Computed values

At the MACE-MPA-0 (machine-learned potential) level, AcInOSe2 (space group P4/nmm) shows a V/N of 24.6 Å³/atom. At the LDA level, Co3Pd (space group P63/mmc) (no spin) shows an electronic DOS in a window of about ±0.2 eV centered on the Fermi energy of 3.115 states/eV per atom. At the N12 level, Ag5Pd3 (space group P2/m) shows an electronic DOS in a window of about ±0.2 eV centered on the Fermi energy of 0.363 states/eV per atom. According to HISS, a two-dimensional crystal of WMo2S6 has a calculated band gap Eg of 2.17 eV. At the r²SCAN level, Ta5Nb4 (space group I4/mmm) (-3% uniaxial strain along [001]) shows an electronic DOS in a window of about ±0.2 eV centered on the Fermi energy of 1.337 states/eV per atom, a strain energy per atom of 7.990 meV per atom and a uniaxial stress (tension positive) of -4.594 GPa. At the LDA level, Cu3Au-type TaIr3 shows an electronic DOS in a window of about ±0.2 eV centered on the Fermi energy of 0.382 states/eV per atom and a Fermi velocity averaged over the Fermi surface of 5.964 10⁵ m/s. At the r²SCAN level, Y3Rh2ZnIn3 (space group P-62m) shows a V/N of 21.4 Å³/atom. According to HSE, Ag2HgSiSe2Te2 (space group Pm) (-2.4% axial strain in the [001] direction) has a calculated band gap Eg of 0.57 eV. According to PBEsol+DMFT, Fe2Ga2Te5 (space group P-3m1) (remark: not the ground state) has a largest paramagnetic-state d-shell local moment at long times of 3.835 μ_B and a max. instantaneous d moment of 3.879 μ_B. According to r²SCAN, Sn2Si2CGe3 (space group Cmm2) (sheared by +3% between the [001] and [010] axes) has an electronic DOS in a window of about ±0.2 eV centered on the Fermi energy of 0.117 states/eV per atom, a strain energy per atom of 3.416 meV per atom and a shearing stress of 1.715 GPa. At the GGA-PBEsol level, Ca2NCl (space group R-3m) (remark: without LO-TO splitting) shows a highest optical phonon frequency at Γ of 431 cm^-1. According to GGA-PBEsol, Hf2TaTiO8 (space group C222) has an electronic DOS in a window of about ±0.4 eV centered on the Fermi energy of 0.396 states/eV per atom, a spin polarization near EF of 48.66 % and a maximum atom-resolved spin moment of 0.469 μ_B. At the HLE16 level, Cs2TlCl5 (space group I4mm) (+1.5% uniaxial strain along [110], other dimensions held) shows a harmonic mean of the directional hole effective masses of 3.671 m0. According to r2SCAN+D3(BJ), Cd2Al2Se3Te2 (space group P-3m1) (+3% biaxial strain in the (0001) plane) has a V/N of 28.2 Å³/atom. According to SevenNet-0 (machine-learned potential), In2Ga2NSb3 (space group R-3m) has an elastic tensor component C11 of 69.69 GPa, an elastic tensor component C12 of 52.07 GPa, an elastic tensor component C13 of 47.49 GPa, an elastic tensor component C33 of 57.59 GPa and an elastic tensor component C44 of 8.42 GPa. In experiments on NdCuSi (P63/mmc), the volume is 20.01 Å³/atom (diffraction). According to BEEF-vdW, NdCuSi (space group P4/nmm) (remark: doubtful: the cell isn't fully relaxed) has a V/N of 20.0 Å³/atom.